Computed values

As measured, Ba2NiWO6 (Fm-3m) has a band gap of 3.2 eV (powder, UV-visible diffuse reflectance). r2SCAN meta-GGA predicts that Ba2NiWO6 in Fm-3m has a calculated minimum vertical gap between the valence and conduction bands of 3.06 eV and a calculated band gap including spin-orbit coupling of 2.98 eV.